DFT results

Compound	Symmetry	Case	Theory	Result	observed
Y2RuF2 (101)	No. 139	13.5 Å film	DFT-r2SCAN	average nearest-neighbor distance 2.385 angstrom; extent of the slab's atomic coordinates along the surface normal 14.98 angstrom; minimum distance between any two atoms 2.223 angstrom	-
CsPbTlCl6	No. 149	-	PET-OMAD-S (machine-learned potential)	elastic modulus C44 4.55 GPa; Poisson's ratio from the Hill-averaged bulk and shear moduli 0.381; polycrystalline longitudinal sound velocity 1.965 km s⁻¹; transverse sound velocity vt of the polycrystalline aggregate 0.861 km s⁻¹; Debye temperature derived from elastic moduli 86.98 K	-
RbK2I3 (10-10)	No. 164	13.1 Å film	DFT-PBEsol	CBM depth below vacuum 2.02 eV	-
Mg2YPd5	I4/mmm	-	r²SCAN+rVV10	near-Fermi-level density of states (DOS, window half-width ≈ 0.4 eV) 0.315 states/eV per atom	-
Mg2Hf2Pt3	No. 160	-	r²SCAN-L	near-Fermi-level density of states (DOS, window half-width ≈ 0.4 eV) 0.373 states/eV per atom	-
WHfSiGe3	No. 5	-	DFT-PBEsol	near-Fermi-level density of states (DOS, window half-width ≈ 0.4 eV) 0.375 states/eV per atom	-
SrAg5In	-	(100)-cut slab, about 7 Å thick, with Li for the outermost Ag	DFT-PBEsol	work function φ 2.85 eV	-
tetradymite-type Sb2SeTe2	No. 166	gold dopant on an antimony site (Au_Sb), 1 in 14	DFT-HSE06	theoretical largest eigenvalue gap in the neighborhood of the Fermi level 0.439 eV	undoped Sb2SeTe2 (R-3m): band gap = 0.34 eV (296 K, optical transmission)